crystal, symmetry, system, lab value, functional, remark, result
B-V2O5, C2/c, "Si substituting for V, 1 in 8", undoped V2O5 (Pmmn): band gap = 2.23 eV, hybrid DFT (HSE06), -, calculated largest energy gap near the Fermi level 2.536 eV; calculated occupied-unoccupied gap 2.536 eV; total spin moment ms of the cell 1 μB; max. atomic spin moment ms 0.805 μB
Zn5HgTe6, R3, "bromine dopant on a tellurium site (Br_Te) (site 2 of 4), 1 in 12", -, hybrid DFT (HSE06), doubtful: this method may have relaxed the cell to another structure than the given one, calculated largest energy gap near the Fermi level 1.451 eV
zinc-blende ZnS, -, -, "band gap = 3.8 eV (sphalerite, p-type)", hybrid DFT (HSE06), -, calculated largest energy gap near the Fermi level 3.278 eV; calculated occupied-unoccupied gap 3.278 eV
BaCuPS4, I-4, -, -, hybrid DFT (HSE06), -, calculated largest energy gap near the Fermi level 3.244 eV; calculated occupied-unoccupied gap 3.244 eV
WMnCa2N4, Pmn21, "neutral manganese on the calcium site (Mn_Ca), 32-atom cell", -, hybrid DFT (HSE06), -, calculated largest energy gap near the Fermi level 2.678 eV; calculated occupied-unoccupied gap 2.678 eV; total spin moment ms of the cell 5 μB; max. atomic spin moment ms 4.253 μB
Al3GaInN5, Cm, -, -, hybrid DFT (HSE06), -, calculated largest energy gap near the Fermi level 3.131 eV; calculated occupied-unoccupied gap 3.131 eV
rhombohedral perovskite AlBiO3, -, "antimony dopant on an aluminum site (Sb_Al), 1 in 8", -, DFT-PBEsol, doubtful, calculated largest energy gap near the Fermi level 1.341 eV
FrNa2SbS4, I-42m, -, -, DFT-PBEsol, -, calculated largest energy gap near the Fermi level 2.201 eV; calculated occupied-unoccupied gap 2.201 eV
NaCaCrH6, F-43m, "Ni substituting for Cr, 1 in 4", -, hybrid DFT (HSE06), -, calculated largest energy gap near the Fermi level 3.417 eV; calculated occupied-unoccupied gap 0.000 eV; total spin moment ms of the cell 9.999 μB; max. atomic spin moment ms 2.969 μB
Ga3In2ScN6, P3m1, "carbon dopant on a nitrogen site (C_N) (next to 3 Ga and 1 Sc), 1 in 24", -, DD-RSH-CAM, -, calculated largest energy gap near the Fermi level 1.504 eV; calculated occupied-unoccupied gap 1.504 eV; total spin moment ms of the cell 1 μB; max. atomic spin moment ms 0.535 μB
Tl2SeBr6, I4/m, "neutral selenium on the bromine site (Se_Br) (site 1 of 2), 36-atom cell", -, TPSSh, "doubtful: the run may have ended in a false, metastable or unconverged electronic or spin state", calculated largest energy gap near the Fermi level 1.384 eV; calculated occupied-unoccupied gap 0.837 eV
Cd3Zn14AuSe12Te6, Cm, -, -, N12, -, calculated largest energy gap near the Fermi level 0.544 eV; calculated occupied-unoccupied gap 0.000 eV
GaCsS3, P21/c, "tin dopant on a gallium site (Sn_Ga), 1 in 8", "GaCsS3 (P21/c): optical gap = 2.78 eV (at an unstated temperature, by diffuse reflectance spectroscopy, on a powder)", hybrid DFT (HSE06), -, calculated largest energy gap near the Fermi level 1.226 eV; calculated occupied-unoccupied gap 1.108 eV; total spin moment ms of the cell 1 μB; max. atomic spin moment ms 0.170 μB
In4P3As, P3m1, "neutral In vacancy (site 4 of 4), 32-atom cell", -, DFT (r2SCAN), -, calculated largest energy gap near the Fermi level 0.749 eV; calculated occupied-unoccupied gap 0.000 eV
Al4P3As, Pmm2, -, -, DFT (r2SCAN), -, calculated largest energy gap near the Fermi level 1.694 eV; calculated occupied-unoccupied gap 1.694 eV
Zn3CdS2Te2, P-4m2, "arsenic dopant on a sulfur site (As_S), 1 in 8", -, hybrid DFT (HSE06), -, calculated largest energy gap near the Fermi level 1.690 eV; calculated occupied-unoccupied gap 0.000 eV
lead tetraborate, Pmn21, "sulfur dopant on an oxygen site (S_O) (site 1 of 4), 1 in 28", -, B3PW91, -, calculated largest energy gap near the Fermi level 5.082 eV; calculated occupied-unoccupied gap 5.082 eV
Sn4AuRb3, Pmmn, "silver dopant on a gold site (Ag_Au), 1 in 4", -, DSH, -, calculated largest energy gap near the Fermi level 1.156 eV; calculated occupied-unoccupied gap 1.156 eV
K2PbHfSe4, P2/m, "Ta substituting for Hf, 1 in 4", -, mTASK, -, calculated largest energy gap near the Fermi level 1.108 eV; calculated occupied-unoccupied gap 1.108 eV
NiBaO2, Cmcm, -, -, hybrid DFT (HSE06), -, calculated largest energy gap near the Fermi level 2.827 eV; calculated occupied-unoccupied gap 2.827 eV
double perovskite MoCaSr2O6, -, -, "optical gap = 2.7 eV (at room temperature, from the onset of optical absorption)", GAM, -, calculated largest energy gap near the Fermi level 2.357 eV; calculated occupied-unoccupied gap 2.357 eV
Sc13Ag13S2O24, P-1, close pair, -, DFT (r2SCAN), -, calculated largest energy gap near the Fermi level 2.461 eV; calculated occupied-unoccupied gap 2.461 eV
NaH3PNO3, P63, "Ag substituting for Na, 1 in 6", -, HISS, doubtful: the cell isn't fully relaxed, calculated largest energy gap near the Fermi level 6.776 eV; calculated occupied-unoccupied gap 6.776 eV
MgCd2ZnTe4, C2, "Bi substituting for Te (site 1 of 5), 1 in 16", -, hybrid DFT (HSE06), -, calculated largest energy gap near the Fermi level 1.515 eV; calculated occupied-unoccupied gap 0.000 eV